First-principles data

PBE0 gives Rb₂BaO₂ (Pbcn, #60) a theoretical band gap of 3.29 eV.

Experiment gives Sr2NiMoO6 (I4/m) a band gap of 2.1 eV (nanostructure, optical absorption). HSE predicts that double perovskite Sr₂NiMoO₆ (I4/m, #87) has a theoretical band gap of 3.38 eV.